{"compound": "CO2-V", "method": "GGA-PBEsol", "remark": "doubtful", "hole conductivity effective mass (directional harmonic mean) [mₑ]": 1.605}
{"compound": "CaO", "system": "under 16 GPa", "method": "GGA-PBEsol", "hole conductivity effective mass (directional harmonic mean) [mₑ]": 0.788, "arithmetic mean of the Voigt and Reuss shear moduli [GPa]": 100.2, "VRH Young's modulus [GPa]": 254.1, "C11 [GPa]": 380.3, "C12 [GPa]": 83.48, "observed": "CaO (Fm-3m) at ambient pressure: Young's modulus 181 GPa (polycrystal, 273 K), C12 57.67 GPa (single crystal, 300 K, resonant ultrasound spectroscopy); CaO (NaCl type, Fm-3m) at ambient pressure: C11 223 GPa (single crystal, 298 K, adiabatic); CaO (lime, Fm-3m) at ambient pressure: shear modulus 76.1 GPa (polycrystal, 298 K, 98% dense, ultrasonic interferometry)"}
{"compound": "cubic CdS", "space_group": "F-43m, #216", "system": "(001)-plane biaxial strain: -1.2%", "method": "GGA-PBEsol", "hole conductivity effective mass (directional harmonic mean) [mₑ]": 0.262, "arithmetic mean of the Voigt and Reuss shear moduli [GPa]": 17.15, "VRH Young's modulus [GPa]": 47.17, "total energy per atom referenced to zero strain [meV/atom]": 1.104, "average in-plane stress (tensile positive) [GPa]": -0.545, "observed": "unstrained CdS (P63mc): shear modulus 15 GPa, Young's modulus 42 GPa; unstrained CdS (phase not stated): hole mass 0.81 m_e (1.7 K, cyclotron resonance)"}
{"compound": "wurtzite ZnS", "space_group": "P6_3mc, #186", "system": "(11-20)-plane biaxial strain: -3%", "method": "rev-vdW-DF2", "hole conductivity effective mass (directional harmonic mean) [mₑ]": 0.416, "observed": "unstrained ZnS (P63mc): hole mass 1.4 m_e (along c, top)"}
{"compound": "GaAgS2", "space_group": "I-42d, #122", "system": "keeping the AgGaSe2 lattice", "method": "GLLB-SC", "hole conductivity effective mass (directional harmonic mean) [mₑ]": 0.474}
{"compound": "ZnCdMgTe3", "space_group": "P3m1, #156", "method": "TASK", "hole conductivity effective mass (directional harmonic mean) [mₑ]": 0.358}
{"compound": "SnSi5", "space_group": "I-4m2, #119", "method": "r2SCAN meta-GGA", "hole conductivity effective mass (directional harmonic mean) [mₑ]": 0.191}
{"compound": "β-NaN3", "system": "uniaxially strained by +3% along [11-20], zero transverse strain", "method": "PBEsol+D3(BJ)", "hole conductivity effective mass (directional harmonic mean) [mₑ]": 2.362}
{"compound": "MoBeO4", "space_group": "I-4, #82", "method": "GGA-PBEsol", "remark": "doubtful", "hole conductivity effective mass (directional harmonic mean) [mₑ]": 2.407}
{"compound": "rock salt CaS", "system": "(001)-plane biaxial strain: +0.75%", "method": "GGA-PBE", "hole conductivity effective mass (directional harmonic mean) [mₑ]": 0.506, "total energy per atom referenced to zero strain [meV/atom]": 1.117, "average in-plane stress (tensile positive) [GPa]": 0.991}
{"compound": "ZnMgTe2", "space_group": "P-4m2, #115", "system": "(001)-plane biaxial strain: +1%", "method": "WC", "hole conductivity effective mass (directional harmonic mean) [mₑ]": 0.277}
{"compound": "GaP", "system": "under 4 GPa", "method": "WC", "hole conductivity effective mass (directional harmonic mean) [mₑ]": 0.218, "observed": "GaP (F-43m) at ambient pressure: hole mass 0.5 m_e (298 K)"}